Simulation summary

Fe2CoGe (C2/m) was studied in r2SCAN+rVV10, where its magnetic moment per atom equals 1.8 Bohr magnetons per atom. In experiments on Fe2CoGe (F-43m), the saturation moment per atom is 1.35 μB (polycrystal, 5 K, SQUID magnetometry at 5 T).
Within r2SCAN+rVV10, Cu2 Ni2 Pd1 Sc1 (Imm2) is found to have a formation energy per atom of -0.4 eV per atom.
potassium hexafluorotantalate (KTaF6) (Fm-3m) was studied in HSE06, where its calculated Eg (direct) equals 8.691 eV, its VRH shear modulus G equals 5.77 GPa, its E_VRH equals 15.43 GPa, its c11 equals 41.61 GPa, its c12 equals 2.97 GPa and its c44 equals 1.75 GPa.
Within HSE06+D3(BJ), NiTe (R-3m) is found to have a lowest zone-centre optic mode frequency (negative when imaginary) of 91.70 cm⁻¹.